DFT results

We ran r²SCAN on rock-salt SnS [Fm-3m] and found that its bulk modulus B_0 is 58 GPa. When SnS (Pnma) is measured, the bulk modulus is 38.68 GPa (polycrystal, 97% dense, ultrasonic speeds).

We ran GGA-PBEsol on orthorhombic LiPt2Ca2 [Immm] and found that its bulk modulus B_0 is 71 GPa.

When orthorhombic Co2WV3Ge3 [Amm2] is calculated with SevenNet-l3i5 (machine-learned potential) (remark: doubtful: it relaxed to a cell whose proportions differ from the given one's by over 8%), the bulk modulus B_0 is 195 GPa.

We ran PET-OMat-S (machine-learned potential) on tetragonal SnIn7Ba2 [P-4m2] and found that its bulk modulus B_0 is 34 GPa.